formula; symmetry; method; volume [Å³/atom]; experimental value
SrCaSi; P-62m; PET-MAD-S 1.6 (machine-learned potential); 30.3; SrCaSi (Pnma): volume = 30.63 Å³/atom (diffraction)
La2AgCu; Pmn2_1; DFT-r2SCAN; 26.8; -
Ga2PAs; P21/m; DFT-PBEsol; 21.5; -
Ta3VMn4Co8; Pm-3m; DFT-r2SCAN; 12.8; -
TiSiO4; P6_3mc; MACE-MPA-0 (machine-learned potential); 20.8; -
HfPtZn; P2_1/m; PET-OMat-S (machine-learned potential); 17.3; -
ZrCo6Si6; P6/mmm; DFT-PBEsol; 11.7; -
Hf2AlSi2; Immm; r2SCAN+rVV10+SOC; 16.5; -